Calculated properties

r²SCAN predicts that Ac2AgIn3 (Cm) has a PDOS(EF) of actinium 6d orbitals per eV per atom of Ac of 0.90, a PDOS(EF) of actinium 5f orbitals per eV per atom of Ac of 0.082, a PDOS(EF) of silver 4d orbitals per eV per atom of Ag of 0.048, a PDOS(EF) of indium 5s orbitals per eV per atom of In of 0.033 and a PDOS(EF) of indium 5p orbitals per eV per atom of In of 0.25.
r²SCAN predicts that HfV4S8 (P63/mmc) has a hull distance of 113 meV atom⁻¹, a cohesive energy of the solid of 5.00 eV per atom, a calculated density of 4.63 g/cm3 and a heat of formation with spin-orbit effects included of -1.254 eV per atom.
r²SCAN gives Y3Si2O8Cl (Pnma) an electron effective mass along [100] of 0.76 m_e, an electron effective mass along c of 1.1 m_e and a b-axis electron effective mass of 7.2 m_e.
r2SCAN+U gives monoclinic F7Mn6O5 (C2) a bulk-to-shear modulus ratio of 2.72, a longitudinal wave speed cL of 6.67 km/s, a transverse sound velocity of 3.31 km/s, a Debye-averaged speed of sound of 3.72 km/s, a θD of 493 K and a κL,min of 1.5 W m-1 K-1.
r2SCAN+rVV10 predicts that tetragonal AsBiCs2Sr2 (P4mm) has a principal component of the electric field gradient at the strontium site of -4.37 ×10²¹ V/m², an asymmetry parameter η of the Sr EFG tensor of 0.70, a Sr NQCC (absolute value) of 32.2 MHz, a highest pure quadrupole resonance frequency of strontium of 5.15 MHz, a principal component of the electric field gradient at the bismuth site of 13.6 ×10²¹ V/m² and an asymmetry parameter η of the Bi EFG tensor of 0.00.
HSE gives Li4BeO3 (Cc) a theoretical band gap Eg of 6.34 eV.
r²SCAN gives LaNiRhP2 (P4/nmm) (remark: metallic, and in good metals electrons carry most of the heat) a bulk-to-shear modulus ratio of 1.88, a longitudinal wave speed cL of 5.85 km/s, a transverse sound velocity of 3.27 km/s, a Debye-averaged speed of sound of 3.64 km/s, a θD of 429 K and a κL,min of 1.1 W m-1 K-1.
r²SCAN gives La7Pd5In6Ge3 (P-6) a volume per atom of 24.7 Å^3/atom.
r²SCAN gives tetragonal MnPd4 (I4/m) a magnetic moment of 0.00 Bohr magnetons per atom.
r2SCAN+rVV10 predicts that monoclinic AsS2Sb3Y6 (C2/m) has an occupation n_4d per Y atom of 2.0, an occupation n_5s per Sb atom of 1.5, a centre of gravity of the occupied Sb 5s states with respect to the Fermi energy of -9.74 eV, an occupation n_5p per Sb atom of 3.9, a centre of gravity of the occupied Sb 5p states with respect to the Fermi energy of -2.80 eV and an occupation n_4s per As atom of 1.5.
r²SCAN predicts that Hf6AuIn (Pm-3) has a volume per atom of 20.8 Å^3/atom.
r²SCAN predicts that Ba3Bi2ThO9 (P-3m1) has an occupation n_5p per Ba atom of 5.9, a centre of gravity of the occupied Ba 5p states with respect to the Fermi energy of -13.56 eV, an occupation n_6s per Bi atom of 1.4, a centre of gravity of the occupied Bi 6s states with respect to the Fermi energy of -9.23 eV, an occupation n_6p per Bi atom of 1.2 and a centre of gravity of the occupied Bi 6p states with respect to the Fermi energy of -5.41 eV.
r2SCAN shifted to the HSE06 gap gives monoclinic CaMgN3Ta (P21/m) a theoretical absorption onset energy minus bandgap of 0.51 eV, a photon energy at which the direct absorption coefficient reaches 10 μm⁻¹ of 2.81 eV, a direct optical absorption coefficient α at λ = 589 nm of 0.26 per μm and a η_max of an ideal 0.5 μm thick solar cell (direct transitions only) of 13.3 %.
r2SCAN shifted to the HSE06 gap predicts that α-Ge3N4 has a real part of the refractive index at 589 nm with the electric field perpendicular to c of 2.14 and a c-axis refractive index at 589 nm of 2.13. In experiments on Ge3N4 (Fd-3m), the refractive index is 2.4 (Brillouin scattering combined with laser ultrasonics).
r²SCAN predicts that Ba2CuAu2 (C2/m) has a mean Bader atomic volume of barium of 28.8 Å3, a mean Bader atomic volume of copper of 21.3 Å3 and a mean Bader atomic volume of gold of 34.4 Å3.
r2SCAN+SOC predicts that monoclinic Br3In2Tl (P21/m) has a SOC-induced valence-band spin splitting of 0.00 meV, a spin-splitting coefficient αVB of 0.00 eV Å, a conduction-band spin splitting of 0.00 meV and a conduction-band spin-splitting coefficient α of 0.00 eV Å.
r2SCAN+rVV10 gives monoclinic C14H14N4O2 (P21/c) an average net Bader charge per C atom of 0.42 e, an average net Bader charge per H atom of 0.14 e, an average net Bader charge per O atom of -1.24 e and an average net Bader charge per N atom of -1.32 e.
r2SCAN+rVV10 gives monoclinic C2H12ClNNa2O8P2 (P21/m) a conduction-band effective mass of 0.72 m_e.
r2SCAN+rVV10 gives Sr2MgP2 (Ibam) an electron effective mass along c of 0.28 m_e, a b-axis electron effective mass of 0.44 m_e and an electron effective mass along [100] of 0.91 m_e.
r²SCAN predicts that LaAu2Sn2 (I4/mmm) has a bare intraband plasma frequency ħω_p of 4.94 eV, a lowest of the three principal unscreened plasma energies of 2.07 eV, a position of the lowest plasmon resonance of 12.31 eV, a plasmonic FOM (−Re ε/Im ε) at 633 nm of 0.07, an opaque-surface solar absorptance α_sol of 39 % and a VLT (10 nm film) of 23 %.
r²SCAN gives monoclinic MgNa2O6Pt2 (C2/m) a conduction-band effective mass of 1.80 m_e.
r²SCAN predicts that CaRuIrP2 (P3221) has an average net Bader charge per Ca atom of 1.46 e, an average net Bader charge per Ru atom of -0.17 e, an average net Bader charge per Ir atom of -0.59 e and an average net Bader charge per P atom of -0.35 e.
r²SCAN predicts that rhombohedral CeO12Rb2W3 (R-3m) has a shortest W–O bond length of 1.88 Å, a shortest Ce–O bond length of 2.24 Å and a shortest Rb–O bond length of 3.12 Å.
r²SCAN predicts that RbTiIO6 (P312) has an occupation n_2p per O atom of 4.9 and a centre of gravity of the occupied O 2p states with respect to the top of the valence band of -1.89 eV.